DFT results

crystal, symmetry, system, method, remark, result, experiment
CoPtNiSi6, No. 156, -, LDA, doubtful: it includes the strain energy of another functional's geometry, ΔEf -0.52 eV/atom, -
rutile SnO2, P42/mnm, +2% biaxial strain in the (001) plane, PBE0@PBE, -, theoretical direct band gap 3.339 eV, unstrained SnO2 (P42/mnm): band gap 3.6 eV (bulk)
InSbSTe2, No. 6, in the BiSbSTe2 lattice, PBEsol, doubtful: the gap is so narrow that the bands may be inverted, hole effective mass (harmonic mean over directions) 0.267 m0, -
Pd, Fm-3m, -, PBE, -, electronic density of states near the Fermi level (within about 0.2 eV) 2.244 states/eV per atom; average band velocity magnitude at EF 2.795 10⁵ m/s; shear modulus (VRH average) 43.27 GPa; Hill Young's modulus EH 119.7 GPa; stiffness matrix element C11 201.5 GPa; stiffness matrix element C12 154.1 GPa, "shear modulus 44.1 GPa (polycrystal, 293 K), Young's modulus 121 GPa (isotropic mean value), C11 227.1 GPa (single crystal, 300 K), C12 176.04 GPa (single crystal, 300 K)"